{"compound": "BeHf", "space_group": "Cmcm, orthorhombic", "method": "DFT (r2SCAN)", "enthalpy of formation [eV/atom]": -0.11}
{"compound": "BiSeI", "space_group": "Cmc2₁, orthorhombic", "method": "PET-MAD-S 1.6+D3(BJ) (machine-learned potential)", "cell volume per atom [Å^3/atom]": 34.2, "experiment": "BiSeI (Pnma): volume = 32.34 Å³/atom (293 K, diffraction)"}
{"compound": "Ti₂PtLiIn₂", "space_group": "P6̄m2, hexagonal", "method": "DFT (PBEsol)", "lowest q = 0 optical phonon frequency ν_opt (minus sign if imaginary) [cm⁻¹]": -25.39}
{"compound": "Y₂CuZnAs₂O₂", "space_group": "P4̄m2, tetragonal", "system": "+0.8% biaxial strain in the (110) plane", "method": "DFT (PBEsol)", "lowest q = 0 optical phonon frequency ν_opt (minus sign if imaginary) [cm⁻¹]": 57.62}
{"compound": "Ag₂AlBS₄", "space_group": "I4̄, tetragonal", "system": "+0.75% biaxial strain in the (001) plane", "method": "DFT-LDA", "calculated bandgap [eV]": 1.82}
{"compound": "Ca₂AsI", "space_group": "R3m, rhombohedral", "method": "hybrid DFT (HSE06)", "calculated bandgap [eV]": 2.35}
{"compound": "Ti₂MoSi₂", "space_group": "C2/m, monoclinic", "method": "hybrid DFT (HSE06)", "D(E) averaged from about 0.2 eV below to about 0.2 eV above EF [states/eV per atom]": 0.487}
{"compound": "Al₃GaC₂O₂", "space_group": "Fmm2, orthorhombic", "system": "+0.8% uniaxial strain along [010]", "method": "SCAN+rVV10", "cell volume per atom [Å^3/atom]": 11.4}